formula; symmetry; case; method; remark; result; measured
RbYS2; P-3m1, No. 164; -; WC; -; V/N 26.7 Å³/atom; RbYS2 (R-3m): volume = 26.95 Å³/atom (302 K, diffraction)
ordered YTe0.5Se0.5; R3m, No. 160; +1.5% uniaxial strain along [11-20], other dimensions held; DFT-HSE06; -; "density of states within about 0.2 eV of the Fermi energy 0.105 states/eV per atom; E_strained − E_unstrained 2.146 meV atom⁻¹; axial stress under uniaxial loading (tensile positive) 1.718 GPa"; -
YSn3As4; Pm-3m; -; DFT (LDA); -; "shear sound speed (polycrystalline) 2.459 km/s; Debye temperature ΘD from the average sound velocity 286.3 K"; -
ZrCu4Ga; F-43m, No. 216; -; DFT (LDA); -; calculated band-gap energy 0.00 eV; -
InGa2P2As; I-4m2, No. 119; -; DFT-r2SCAN; -; V/N 22.8 Å³/atom; -
SiGe4C; P3m1, No. 156; at 4.5 GPa; DFT-HSE06; -; calculated band-gap energy 0.00 eV; -
Ba2SrSeO6; Fm-3m, No. 225; -; WC; -; calculated band-gap energy 2.65 eV; -
MnAu2Ga; Fm-3m, No. 225; +2.4% uniaxial strain along [110]; HISS; doubtful: the k-mesh, or the interpolation on it, may be too coarse; "E_strained − E_unstrained -0.257 meV atom⁻¹; axial stress under uniaxial loading (tensile positive) 0.574 GPa"; -
Al2Se3; Imm2, No. 44; -; HISS; -; calculated minimum direct band gap 2.794 eV; Al2Se3 (defect wurtzite, P63mc): band gap = 3.1 eV (300 K)
Ca3La3AsP2S3; Cm, No. 8; -; DFT-PBEsol; -; V/N 25.3 Å³/atom; -
hexagonal GaS; -; +1.5% uniaxial strain along [0001]; HSE06+D3(BJ); -; calculated minimum direct band gap 2.873 eV; unstrained GaS (P63/mmc): smallest direct gap = 3.05 eV
Ca4PTe2Cl; I4/mmm; -; AK13; -; "direction-averaged optical dielectric constant 4.772; static refractive index n(0) averaged over directions 2.185; birefringence (ne − no) -0.025"; -